Computed values

Crystal  Space group  Functional  Result  measured
Sc2Ir2Al  Immm  DFT (r2SCAN)  d_NN(Ir–Al) 2.50 Å; d_NN(Sc–Ir) 2.77 Å  -
Mg4ZrAu5  P4/mmm  DFT (r2SCAN)  ⟨V_Bader⟩(Mg) 5.7 Å^3; ⟨V_Bader⟩(Zr) 14.6 Å^3; ⟨V_Bader⟩(Au) 28.5 Å^3  -
Sr₅Sb₄  Cmce, no. 64  r²SCAN+rVV10  K/G 1.84; P-wave velocity V_P 3.61 km s⁻¹; transverse acoustic velocity 2.03 km s⁻¹; mean sound speed 2.25 km s⁻¹; Debye temperature 205 K; κ_ph,min 0.40 W/(m·K)  -
ScPt₃  P6₃/mmc, no. 194  DFT (r2SCAN)  formation energy per atom -1.1 eV per atom  ScPt3 (Pm-3m): formation enthalpy -380 kJ/mol